compound	symmetry	case	theory	result	measured
orthorhombic OsSi<sub>2</sub>	Cmce	-	HSE06, on the structure from r2SCAN	optical dielectric constant ε<sub>∞</sub> calculated with HSE06 14.33	-
orthorhombic GaAsO<sub>4</sub>	C222<sub>1</sub>	-	hybrid DFT (HSE06)	volume 15.8 A^3/atom	GaAsO4 (P3121): volume = 13.63 Å³/atom (293 K, diffraction)
orthorhombic PtCaSb	Pnma	-	DFT (r2SCAN)	volume 22.3 A^3/atom	-
orthorhombic Sn<sub>3</sub>Cu<sub>2</sub>Ca<sub>2</sub>	Cmcm	-	DFT (r2SCAN)	density ρ 5.79 g/cc; formation energy with respect to competing phases 42 meV atom⁻¹; cohesion energy 3.52 eV/atom; total DOS at the Fermi energy 0.35 per eV per atom	-
cubic Ag<sub>3</sub>Pt (221)	Pm-3m	-	DFT (r2SCAN)	work function 4.56 eV	-
rhombohedral Ta<sub>2</sub>Hf<sub>2</sub>C<sub>3</sub> (10-14)	R-3m	-	DFT (LDA)	work function 3.80 eV	-
hexagonal Ga<sub>9</sub>Co<sub>2</sub>La	P6/mmm	-	DFT (PBEsol)	shear modulus 42 GPa; Young modulus 109 GPa	-
Ba2LaSbO6	R-3	(10-14) surface	DFT (r2SCAN)	specific surface energy 1.02 J/m^2	-